[PET-OMat-S (machine-learned potential)] HfMnCoRh in F-43m: longitudinal sound speed in the polycrystalline material = 4.634 km/s, polycrystalline shear wave velocity = 2.433 km/s, Debye temperature ΘD from the average sound velocity = 329.3 K
[TM] NiAs-type PtSn in P63/mmc: formation energy per atom = -0.6 eV/atom; vs lab value: formation enthalpy = -117 kJ/mol (give or take 0.022, at 298 K, by direct calorimetry)